Computed values

r²SCAN+U+rVV10 run on Rb2CuBr2Cl2 (Cmce) finished: theoretical band gap E_g = 1.15 eV; vs experiment: optical gap 1.88 eV (powder, called the band gap by the source)
r²SCAN+rVV10 run on La4Bi2N (No. 11) finished: occupation n_6p per Bi atom = 3.7, mean energy of the filled bismuth 6p states measured from the Fermi level = -2.46 eV, occupation n_2p per N atom = 3.7, mean energy of the filled nitrogen 2p states measured from the Fermi level = -3.73 eV
r²SCAN run on RbBeAsO4 (No. 33) finished: formation energy from the elements = -2.10 eV per atom
r²SCAN run on Sc4PNS2 (No. 10) finished: resistivity–mean free path product along the worst axis = 22.0 ×10⁻¹⁶ Ω m²
r²SCAN run on Sr2Al2Ge2P (No. 12) finished: bulk modulus = 50 GPa
r²SCAN run on La4PdS7 (No. 12) finished: occupation n_5d per La atom = 1.7, occupation n_4f per La atom = 0.2, mean energy of the filled lanthanum 4f states measured from the Fermi level = -1.28 eV, occupation n_4d per Pd atom = 8.9, mean energy of the filled palladium 4d states measured from the Fermi level = -2.49 eV, occupation n_3p per S atom = 4.7
HSE run on CeAgOTe (No. 129) finished: theoretical band gap E_g = 2.37 eV
r²SCAN run on Sc5Ni2Te (No. 140) finished: elastic tensor component C11 = 114 GPa, elastic tensor component C12 = 63.2 GPa, elastic tensor component C13 = 66.5 GPa, elastic tensor component C33 = 101 GPa, elastic tensor component C44 = 55.6 GPa, elastic tensor component C66 = 24.4 GPa